DFT results

With DFT (PBEsol), we obtain for hexagonal lanthanum indium oxide (space group P6$_{3}$/mmc) (-1% uniaxial strain along [11-20]) a static dielectric constant ε$_{0}$ of 23.0. Experimentally, unstrained LaInO3 (orthorhombic perovskite, Pnma) has a static permittivity of 23.7 (single crystal). Calculations on tetradymite Bi$_{2}$STe$_{2}$ with DD-r2SCANH yield a calculated band-gap energy of 0.76 eV. As measured, Bi2STe2 (R-3m) has a band gap of 0.22 eV (polycrystal, from the Seebeck coefficient against temperature). With DFT (r2SCAN), we obtain for MgZn4O5 (space group R3m) a V/N of 11.8 Å^3/atom. Calculations on V4CoAg (space group P4/mmm) (on the lattice of Ti4CoAg) with DFT (r2SCAN) yield a calculated band-gap energy of 0.00 eV. With GLLB-SC, we obtain for hexagonal MoSe$_{8}$W$_{3}$ (space group P$\bar{6}$m2) a calculated band-gap energy of 1.96 eV. Calculations on monoclinic MoNb$_{2}$O$_{8}$ (space group Cm) with mBEEF yield a calculated band-gap energy of 1.79 eV. Calculations on Sc2SiGeO7 (space group Cm) (-2.25% biaxial strain in the (001) plane, other dimensions held) with DFT (r2SCAN) (remark: without LO-TO splitting) yield a top zone-centre optical mode of 1128 1/cm. With DFT (r2SCAN), we obtain for orthorhombic CHf$_{3}$N$_{3}$Zr (space group Pmmm) a density of states within about 0.2 eV of the Fermi energy of 0.293 states/eV per atom. Calculations on tetragonal AuCaSiZn$_{2}$ (space group I4mm) with optB88-vdW yield a V/N of 19.1 Å^3/atom. Calculations on monoclinic CsFH (space group C2/m) (at 1.5 GPa) with PET-OMat-S (machine-learned potential) yield a V/N of 21.4 Å^3/atom. With HISS, we obtain for orthorhombic Ba$_{3}$Sr (space group Cmmm) a V/N of 65.4 Å^3/atom. Calculations on hexagonal AsMgRu (space group P$\bar{6}$2m) with hybrid DFT (HSE06) (remark: doubtful: it includes the strain energy of another functional's geometry) yield a formation energy of -0.52 eV per atom. With DFT (PBEsol), we obtain for Sc3In3AlN7 (space group R3m) a lowest zone-centre optic mode frequency (negative when imaginary) of 67.31 1/cm, an average electronic part of the relative permittivity of 8.953, an orientation-averaged phonon thermal conductivity at room temperature of 6.822 W/(m K), a lattice thermal conductivity κ$_{⊥}$ (normal to c) at room temperature of 7.330 W/(m K), a directionally averaged lattice thermal conductivity at room temperature without isotope scattering of 6.826 W/(m K) and a long-wavelength index of refraction (isotropic average) of 2.992. With DFT (PBEsol), we obtain for CaPd2Sb (space group R-3m) a density of states within about 0.2 eV of the Fermi energy of 0.427 states/eV per atom, a mean Fermi velocity ⟨v$_{F}$⟩ of 6.427 10⁵ m/s, a Voigt–Reuss–Hill shear modulus of 30.56 GPa, an E$_{Hill}$ of 77.90 GPa, a second-order elastic constant C$_{11}$ of 174.6 GPa and a second-order elastic constant C$_{12}$ of 74.81 GPa. With DFT (r2SCAN), we obtain for triclinic CaLaNbO$_{6}$Zn (space group P1) a K$_{0}$ of 155 GPa. Calculations on tetragonal CHf$_{2}$O (space group P4/nmm) with DFT (PBEsol) yield a K$_{0}$ of 227 GPa. Calculations on orthorhombic BaS$_{4}$Tl$_{2}$ (space group Cccm) with DFT (PBEsol) (remark: without LO-TO splitting) yield a top zone-centre optical mode of 316 1/cm. With GFN1-xTB (tight binding), we obtain for NaAg4Cl5 (space group I4/mmm) (+1.5% uniaxial strain along [001], other dimensions held) a calculated direct gap E$_{g}$,dir of 2.790 eV. Calculations on rhombohedral CaPbSe$_{2}$ (space group R$\bar{3}$m) with DFT (PBEsol) (remark: without LO-TO splitting) yield a top zone-centre optical mode of 197 1/cm. With DFT (r2SCAN), we obtain for hexagonal Mg$_{7}$Zn (space group P$\bar{6}$m2) a V/N of 21.2 Å^3/atom. Calculations on CaCu2Zn2 (space group I4/mmm) with DFT (LDA) yield a density of states within about 0.2 eV of the Fermi energy of 0.444 states/eV per atom. Calculations on HfSc3Ta4Ga4 (space group I4mm) (-4.5% uniaxial strain along [100], other dimensions held) with DFT (r2SCAN) yield a density of states within about 0.4 eV of the Fermi energy of 0.666 states/eV per atom, a total energy per atom referenced to zero strain of 36.87 meV per atom and a uniaxial normal stress (compression negative) of -14.14 GPa. Calculations on monoclinic Au$_{2}$ClCs$_{2}$HRb$_{2}$ (space group P2/m) with hybrid DFT (HSE06) yield a Γ-point frequency of the computational cell's topmost phonon branch of 483.6 1/cm and an excess enthalpy over a mechanical mixture of P2/m Cs$_{4}$Au$_{2}$HCl and P2/m Rb$_{4}$Au$_{2}$HCl of 3.468 meV per atom. Calculations on tetragonal Fe$_{4}$HfSi$_{3}$ (space group P4/mmm) with HISS yield a K$_{0}$ of 279 GPa.